Simulation summary

When Ir7 Ru1 in No. 225 is calculated with PET-OMat-S (machine-learned potential), the cell volume per atom is 14.4 Å³/atom.
When NiNbGe2 in P4/nmm (spins ferromagnetic) is calculated with LDA (remark: doubtful), the cell volume per atom is 14.4 Å³/atom.
When C1 Hf6 N2 in No. 162 (-1.5% (10-10) biaxial strain) is calculated with r²SCAN, the cell volume per atom is 15.4 Å³/atom.
When Ti4Mn3Pd in P4/mmm is calculated with r²SCAN (remark: doubtful), the cell volume per atom is 14.1 Å³/atom.
We ran GGA-PBEsol on Cu1 Ru7 in No. 225 and found that its cell volume per atom is 13.2 Å³/atom.
We ran PET-OMat-S (machine-learned potential) on Ga4Al2P3As3 in Pm (+3.6% uniaxial strain along [100]) and found that its cell volume per atom is 22.7 Å³/atom.
We ran SevenNet-l3i5 (machine-learned potential) on chalcopyrite cadmium tin diphosphide in No. 122 (-3% (001) biaxial strain) and found that its cell volume per atom is 25.6 Å³/atom.
When Ni1 P3 Rh4 Sr2 in No. 115 (+1% (100) biaxial strain) is calculated with SevenNet-0 (machine-learned potential), the cell volume per atom is 17.1 Å³/atom.
We ran optB88-vdW on ordered NbW0.5Mo0.5Se4 in No. 25 (+2.25% uniaxial strain parallel to [100]) and found that its cell volume per atom is 22.6 Å³/atom.
When Hg6 S1 Se4 Te1 in No. 21 is calculated with SevenNet-l3i5 (machine-learned potential), the cell volume per atom is 31.1 Å³/atom.
When Au1 Na1 Te1 in No. 194 is calculated with PET-MAD-S 1.6 (machine-learned potential), the cell volume per atom is 26.8 Å³/atom. Measurements on Au1 Na1 Te1 (P63/mmc) find a volume of 25.54 Å³/atom (diffraction).
We ran r²SCAN on Cu12 Fe1 In3 in No. 123 (+3% uniaxial strain parallel to [100]) and found that its cell volume per atom is 13.4 Å³/atom.